layered Li₂MnO₃, -0.75% uniaxial strain parallel to [100] | DFT (PBEsol) (remark: not the ground state) | lattice parameter a 4.857 Å | lattice parameter b 8.480 Å | unit-cell parameter c 4.978 Å | crystal density 4.006 g/cm^3 | nearest-neighbor distance averaged over all atoms 1.934 Å | shortest O–neighbor distance in the first coordination shell 1.890 Å; vs expt.: Li2MnO3 (C2/m): a = 4.937, b = 8.532, c = 5.03 Å (diffraction, on the paper's own axes); unstrained Li2MnO3 (monoclinic, C2/m): density 3.9 g/cm³
AlGaP2 (P-4m2) | DFT (PBE) | lattice parameter a 3.896 Å | unit-cell parameter c 5.499 Å | crystal density 3.156 g/cm^3 | nearest-neighbor distance averaged over all atoms 2.382 Å